First-principles data

niccolite (NiAs), P = 5 GPa | PBE | volume 14.0 Å³ per atom; vs lab value: NiAs (P63/mmc) at ambient pressure: volume 14.07 Å³/atom (diffraction)
In2AlAs3 (I-4m2) | LAK | volume 27.7 Å³ per atom
FeAlF5 (Immm), uniaxially strained by +0.75% along [010] | PET-OMat-S (machine-learned potential) | volume 12.4 Å³ per atom; vs lab value: unstrained FeAlF5 (Immm): volume 11.71 Å³/atom (diffraction)
Ta3Mo3N4 (P4mm) | PET-OMat-S (machine-learned potential) | volume 11.8 Å³ per atom
HfSi (P6_3/mmc), P = 3 GPa | PET-OMat-S (machine-learned potential) | volume 19.6 Å³ per atom; vs lab value: HfSi (Pnma) at ambient pressure: volume 16.97 Å³/atom (diffraction)
MoW2N3 (P-62c), biaxially strained by +1% in the (11-20) plane | PBEsol | volume 10.2 Å³ per atom
GeSi3 (Pmn21), +3% biaxial strain in the (010) plane | PBEsol | volume 21.6 Å³ per atom
TaMo (Pm-3m) | PBE | volume 16.8 Å³ per atom
PbHf3O4H6 (Fm-3m), P = 12 GPa | PBEsol | volume 9.7 Å³ per atom
ordered Ga0.5Al0.5P (F-43m) | PBEsol | volume 20.3 Å³ per atom
Ca4HfN4 (P-1), biaxially strained by -2% in the (100) plane | PBEsol | volume 16.1 Å³ per atom
m-Ni4B3, biaxially strained by -3% in the (100) plane | PET-OMAD-S (machine-learned potential) | volume 8.0 Å³ per atom; vs lab value: unstrained Ni4B3 (C2/c): volume 8.52 Å³/atom (diffraction)